Calculated properties

[DFT-PBEsol] S in Pbam, at 4.5 GPa: atomic volume = 17 Å3/atom; vs lab value: S (Fddd) at ambient pressure: volume 25.52 Å³/atom (diffraction)